Simulation summary

Neutral V_Se (next to 3 Ca, 2 Mn and 1 Sn) in Ca₂MnSnSe₄ (calcium manganese tin selenide) (P2/m, #10) (cell size N_atoms = 32) was studied in r2SCANh, where its calculated widest gap in the density of states around EF equals 0.915 eV, its calculated occupied-unoccupied gap equals 0.915 eV, its total spin magnetic moment of the cell equals 20 Bohr magnetons and its largest on-site spin moment equals 4.674 Bohr magnetons.

Within r2SCAN meta-GGA, Bi_Cd in zinc-blende cadmium(II) selenide (1-in-16 replacement) is found to have a calculated widest gap in the density of states around EF of 1.256 eV and a calculated occupied-unoccupied gap of 0.000 eV. Experimentally, undoped CdSe (zincblende, F-43m) has a band gap of 1.7 eV (300 K).

Within HSE06 hybrid DFT, a neutral O vacancy (site 3 of 3) in CaSe2O5 (C2/c) (32-atom cell) is found to have a calculated widest gap in the density of states around EF of 3.305 eV and a calculated occupied-unoccupied gap of 3.305 eV.

Within DD-r2SCANH, neutral V_I (4-fold site) in α-caesium tetraiodocadmate (P2₁/m, #11) (cell size N_atoms = 28) (remark: doubtful) is found to have a calculated widest gap in the density of states around EF of 2.697 eV.

Mg3In2O6 (R3m) was studied in B3LYP, where its calculated widest gap in the density of states around EF equals 3.227 eV and its calculated occupied-unoccupied gap equals 3.227 eV.

Within TASK, In substituting for Mg (site 1 of 2) in beta-MgMoO4 (C2/m) (1 in 4) is found to have a calculated widest gap in the density of states around EF of 4.019 eV and a calculated occupied-unoccupied gap of 0.000 eV. When MgMoO4 (C2/m) is measured, the optical gap is 4.97 eV (the energy at which the edge's Urbach tails converge, from 100 to 500 K, by optical absorption, on a single crystal).

Within DFT (PBEsol), Ga_Zn (site 1 of 2) in ordered Cd₀.₂Zn₀.₈O (I4̄m2, #119) (1-in-20 replacement) is found to have a calculated widest gap in the density of states around EF of 0.224 eV and a calculated occupied-unoccupied gap of 0.000 eV.

Neutral V_O (site 2 of 8) in Cd₃Ga₂HfO₈ (cadmium gallium hafnium oxide) (Cm, #8) (cell size N_atoms = 28) was studied in r2SCAN+D3(BJ)-ATM, where its calculated widest gap in the density of states around EF equals 0.514 eV and its calculated occupied-unoccupied gap equals 0.437 eV.

Bi_Co in double perovskite La₂CoPtO₆ (1-in-4 replacement) was studied in HISS (remark: doubtful: the run may have ended in a false, metastable or unconverged electronic or spin state), where its calculated widest gap in the density of states around EF equals 1.883 eV and its calculated occupied-unoccupied gap equals 0.000 eV.

La_Ba in Ba₄SrAu₂O₈ (barium strontium gold oxide) (I4/mmm, #139) (1-in-12 replacement) was studied in optPBE-vdW, where its calculated widest gap in the density of states around EF equals 1.231 eV and its calculated occupied-unoccupied gap equals 0.000 eV.

Within B3LYP, beta-beryllium monoxide is found to have a calculated widest gap in the density of states around EF of 9.591 eV and a calculated occupied-unoccupied gap of 9.591 eV. When BeO (P63mc) is measured, the band gap is 10.5 eV.

Within sX-LDA, neutral Hg_Cd (next to 2 Se and 2 Te) in Cd₂HgSe₂Te (Cm, #8) (cell size N_atoms = 36) is found to have a calculated widest gap in the density of states around EF of 0.471 eV and a calculated occupied-unoccupied gap of 0.471 eV.